Simulation summary

At the PET-OMat-S (machine-learned potential) level, a sheet of In3AlGa2Se3Te3 shows a formation energy of -0.41 eV atom⁻¹.
At the PBE+D3(BJ) level, In2Al3P2As3 (R3m) (remark: doubtful: it includes the strain energy of another functional's geometry) shows a formation energy of -0.33 eV atom⁻¹.
According to PBEsol, WHfTi2O8 (P2) has a formation energy of -2.90 eV atom⁻¹.
At the r2SCAN+D3(BJ) level, a two-dimensional crystal of TiSSe (P3m1) (layer count 1) shows a formation energy of -1.36 eV atom⁻¹.
According to PBE+D3(BJ), BiSbSeTe2 (R3m) has a formation energy of -0.21 eV atom⁻¹.
According to PET-MAD-S 1.6 (machine-learned potential), Al8AsP3Sb4 (I-4m2) has a formation energy of -0.41 eV atom⁻¹.
At the rev-vdW-DF2 level, CdMg3Te4 (Pm) (remark: doubtful: it includes the strain energy of another functional's geometry) shows a formation energy of -0.75 eV atom⁻¹.
At the PET-OMAD-S (machine-learned potential) level, SiSn (P-6m2) shows a formation energy of 0.12 eV atom⁻¹.
According to PET-OMat-S (machine-learned potential), WMoSi4 (Pmmn) has a formation energy of -0.41 eV atom⁻¹.
According to PBE, Hf3TiSi2Ge2 (Fmmm) has a formation energy of -0.45 eV atom⁻¹.
At the PET-MAD-S 1.6 (machine-learned potential) level, a sheet of TaNbW2S8 shows a formation energy of -1.08 eV atom⁻¹.
Experiment gives MgAg (Pm-3m) a formation enthalpy of -36.9 kJ/mol (at 273 K, by solution calorimetry). At the LDA level, MgAg (Pm-3m) shows a formation energy of -0.27 eV atom⁻¹.